Computed values

- SnSiC₂ in P6₃mc: GW (G0W0@PBE) calculated energy gap 2.20 eV
- zinc-blende SnSi, -3% (111) biaxial strain: GFN1-xTB (tight binding) average volume per atom 26.5 Å³/atom
- Zr₃GeO₈ in Pmm2: MACE-MPA-0 (machine-learned potential) average volume per atom 11.5 Å³/atom; vs measured: Zr3GeO8 (I-42m): volume = 10.91 Å³/atom (diffraction)
- La2YTi3O9 in P-3m1, at 6 GPa: DFT-PBE average volume per atom 11.8 Å³/atom
- FeCrSiGe in P2₁, +1% (100) biaxial strain, out-of-plane dimension fixed: DFT-PBEsol (remark: doubtful) strain energy 3.124 meV atom⁻¹
- yttrium niobate in Cmmm: DFT-PBE unit-cell parameter a 6.946 Å, unit-cell edge length b 7.175 Å, c 3.243 Å, volumetric mass density 5.051 g cm⁻³, mean nearest-neighbor separation 2.034 Å, smallest first-neighbour distance of yttrium 2.224 Å; vs measured: YNbO4 (β-fergusonite, C2/c): density = 5.57 g/cm³ (calculated from cell)
- In₂GaAlAs₄ in P4̄m2: DFT (r2SCAN) Debye temperature from elastic wave velocities 301.3 K
- CsNaPb₂F₆ in R3: SevenNet-0 (machine-learned potential) single-crystal elastic constant C44 14.03 GPa, Poisson's ratio (Hill) 0.367, longitudinal sound velocity vl (polycrystalline) 2.797 km/s, vt (polycrystal) 1.280 km/s, Debye temperature from elastic wave velocities 156.3 K
- HfTa₂Nb₂C₅ in P1, ordered P1 structure: r2SCAN+SOC DOS within ~0.4 eV of EF 0.295 states/eV per atom
- LiAlBr4, sheet, on the lattice of LiAlCl4: DFT-PBEsol E_vac − E_CBM 3.47 eV
- Co₆CrO₈ in P1̄: PBE+U unit-cell parameter a 6.008 Å, unit-cell edge length b 6.010 Å, c 6.010 Å
- BCT-zinc oxide: DFT-PBEsol (remark: doubtful: it includes the strain energy of another functional's geometry) energy difference ΔE with respect to the zincblende phase 24.29 meV atom⁻¹
- TaTi2Al6 in C222, at 20 GPa: DFT-PBEsol average volume per atom 14.4 Å³/atom
- TiGeO4 in F-43m: PBE0 calculated smallest valence-to-conduction band gap at the same k-point 6.915 eV
- hafnium nitride iodide, atomically thin sheet: DFT (LDA) average two-dimensional elastic modulus E2D 160.3 N/m
- 51R-SiC in R3m: DFT-PBEsol average volume per atom 10.3 Å³/atom; vs measured: volume = 10.34 Å³/atom (51-layer polytype, diffraction)
- Mn₂PAs in Pmn2₁, -1.5% (001) biaxial strain: DFT-PBEsol (remark: doubtful: the average over energy may be far from the value at the Fermi level itself, and can even change the other way) DOS within ~0.2 eV of EF 0.530 states/eV per atom
- In₄GaP₄As in Cm, -1% (001) biaxial strain: DFT-PBEsol average volume per atom 24.5 Å³/atom
- KYSn₂O₆ in P4/mmm: PET-OMAD-S (machine-learned potential) average volume per atom 13.0 Å³/atom
- Hf₃ZrO₈ in P1, +0.75% (001) biaxial strain: SCAN electron effective mass 2.13 m0
- SrCaZrMnO₆ in Pmmm: CHGNet 0.3.0 (machine-learned potential) average volume per atom 12.9 Å³/atom
- siderite (iron carbonate), +1.5% [11̄00] uniaxial strain: DFT (r2SCAN) average volume per atom 9.6 Å³/atom; vs measured: unstrained FeCO3 (R-3c): volume = 9.76 Å³/atom (diffraction)
- Sc₃AlO₆ in R32: DFT (LDA) (remark: doubtful: it includes the strain energy of another functional's geometry) enthalpy of formation -3.74 eV/atom
- BaCaW₂O₈ in I4̄, under an applied pressure of 15 GPa: PBE0@PBE calculated smallest valence-to-conduction band gap at the same k-point 6.754 eV